Computed values

F6 Ni1 Sn1 (C2/m, monoclinic)
functional: hybrid DFT (HSE06)
theoretical E_g: 5.37 eV

PbNpBO6 (C2)
functional: hybrid DFT (HSE06)
theoretical E_g: 1.99 eV

Cl5 Fr1 Sn2 (I4/mcm, tetragonal)
functional: r²SCAN+rVV10
theoretical E_g: 3.28 eV

O12 V3 W2 (Pbcn, orthorhombic)
functional: hybrid DFT (HSE06)
theoretical E_g: 0.00 eV

K2 Np3 Pb1 S8 (R3m, rhombohedral)
functional: hybrid DFT (HSE06)
theoretical E_g: 2.25 eV

Eu2 La1 N1 Sn1 (P4/mmm, tetragonal)
functional: hybrid DFT (HSE06)
theoretical E_g: 0.00 eV

Ca2TiTaO6 (P21/m)
functional: hybrid DFT (HSE06)
theoretical E_g: 1.68 eV

Ag1 S2 Sc1 (P-3m1, trigonal)
functional: hybrid DFT (HSE06)
theoretical E_g: 1.93 eV

C10H19Br2N3 (P21, monoclinic)
functional: r²SCAN+rVV10
theoretical E_g: 3.32 eV

Na1 S2 Y1 (R-3m, rhombohedral)
functional: hybrid DFT (HSE06)
theoretical E_g: 3.27 eV
experimental value: Na1 S2 Y1 (R-3m): band gap = 4.01 eV (doped, band edge in photoluminescence excitation)

double perovskite LiBa2OsO6
functional: hybrid DFT (HSE06)
theoretical E_g: 1.06 eV

Cl6 Cs2 Ge1 Li2 (C2/m, monoclinic)
functional: hybrid DFT (HSE06)
theoretical E_g: 4.38 eV